Computed values

Formula; Space group; System; Functional; Remark; Result; experiment
trigonal LaTiSO6; No. 149; -; DFT-PBE; -; electronic density of states near the Fermi level (within about 0.2 eV) 0.439 states/eV per atom; -
trigonal ordered Cd0.5Hg0.5S; No. 156; uniaxial strain ε = +2% along [11-20]; Stillinger-Weber (force field); -; "strain-induced change in total energy 2.624 meV per atom; axial stress under uniaxial loading (tensile positive) 1.683 GPa"; -
hexagonal barium tin oxide; No. 194; -; DFT-PBEsol; -; average volume per atom 16.2 Å^3/atom; BaSnO3 (Pm-3m): volume 13.87 Å³/atom (diffraction)
NaI; Fm-3m; -; DFT-PBEsol; -; "ρ 3.783 g cm⁻³; mean NN distance 3.204 Å; a-axis lattice constant 6.408 Å; average distance from the I site to its 6 nearest neighbors 3.204 Å"; density 3.6689 g/cm³ (cubic, single crystal, 300 K), a = 6.473 Å (fcc, 298 K)
lonsdaleite (carbon); No. 194; -; DFT (r2SCAN); -; average volume per atom 5.7 Å^3/atom; volume 5.56 Å³/atom (diffraction)
Ti2AlN MAX phase; -; (0001) biaxial strain, ε = -0.8%; PW91; -; electronic density of states near the Fermi level (within about 0.2 eV) 0.474 states/eV per atom; -
ordered GaSe0.5S0.5; -; nanosheet; hybrid DFT (HSE06); doubtful; valence band maximum below the vacuum level 6.69 eV; -
orthorhombic PdPt2Ni; No. 47; lattice fixed to that of CoPt2Ni; optB88-vdW; -; "electronic density of states near the Fermi level (within about 0.2 eV) 1.639 states/eV per atom; mean magnitude of the group velocity on the Fermi surface 2.746 10⁵ m/s; electron spin polarization in an energy window around E_F -17.15 %; largest local magnetic moment (spin contribution) 0.487 μ_B"; -
hexagonal GaNbC2; No. 186; +3% biaxial strain parallel to (11-20), zero out-of-plane strain; LAK; -; harmonic average of the effective mass of holes over crystal directions 0.747 m₀; -
trigonal Ta5MoC3N3; No. 156; uniaxial strain ε = +2% along [11-20]; TPSS; -; electronic density of states near the Fermi level (within about 0.4 eV) 0.358 states/eV per atom; -
rhombohedral Zn7S4Se3; No. 160; (0001) biaxial strain, ε = +0.8%; DFT (r2SCAN); -; calculated electronic band gap 1.99 eV; -
hexagonal ReSSe; No. 186; -; LAK; doubtful: it includes the strain energy of another functional's geometry; formation energy -0.11 eV/atom; -
tetragonal BaSr2Ge3O9; No. 123; -; PET-OMAD-S (machine-learned potential); -; average volume per atom 11.3 Å^3/atom; -
tetragonal AlBP2; No. 115; -; DFT-PBEsol; -; "ρ 2.636 g cm⁻³; mean NN distance 2.111 Å; a-axis lattice constant 3.470 Å; lattice parameter c 5.217 Å; average distance from the P site to its 4 nearest neighbors 2.178 Å"; -
monoclinic Mg4SnSiO8; No. 10; -; SevenNet-0 (machine-learned potential); -; average volume per atom 10.2 Å^3/atom; -
CuAu-ordered InGaSb2; P-4m2; -; DFT-PBE; -; "ρ 5.353 g cm⁻³; mean NN distance 2.753 Å; a-axis lattice constant 4.539 Å; lattice parameter c 6.443 Å; average distance from the Sb site to its 4 nearest neighbors 2.785 Å"; -
tetragonal tungstic oxide; No. 129; (001) biaxial strain, ε = +1.5%; PET-OMat-S (machine-learned potential); "doubtful: the result may have an error that comes from the set-up or the analysis; without LO-TO splitting"; highest optical phonon frequency at Γ 660 cm^-1; -
RuNiSi2; P21; -; DFT (r2SCAN); without LO-TO splitting; highest optical phonon frequency at Γ 439 cm^-1; -
tetragonal Rb4KNaAu2O2; No. 123; -4.5% biaxial strain parallel to (001), zero out-of-plane strain; HSE03; doubtful: the step to a band edge, which was taken from another method's bands, may not hold here; calculated electronic band gap 0.93 eV; -
cubic tin(IV) sulfide; No. 227; (001) biaxial strain, ε = -0.5%; DFT-PBE; -; average volume per atom 24.3 Å^3/atom; -
tetragonal Nb2Se8I; No. 97; -; PET-MAD-S 1.6 (machine-learned potential); -; "polycrystalline shear modulus in the Voigt-Reuss-Hill approximation 8.51 GPa; E_VRH 22.13 GPa; C11 25.32 GPa; C12 12.70 GPa; C13 5.38 GPa; C33 82.36 GPa"; -
orthorhombic titania; No. 62; (001) biaxial strain, ε = -1.5%; GFN1-xTB (tight binding); doubtful: it relaxed to a cell whose proportions differ from the given one's by over 8%; electron effective mass m* 2.04 m₀; unstrained TiO2 (anatase, I41/amd): electron mass 1 m_e (smallest effective mass, slightly oxygen-deficient)
trigonal MgCd5Se3Te3; No. 156; uniaxial strain ε = +0.5% along [0001]; DFT-PBEsol; -; "a-axis lattice constant 4.435 Å; lattice parameter c 21.86 Å; ρ 5.377 g cm⁻³; mean NN distance 2.698 Å; smallest first-neighbour distance of selenium 2.634 Å; maximum first-shell bond length around selenium 2.682 Å"; -
hexagonal HfZrCN; No. 187; (0001) biaxial strain, ε = -2%; DFT-PBEsol; doubtful: it includes the strain energy of another functional's geometry; strain-induced change in total energy 1.484 meV per atom; -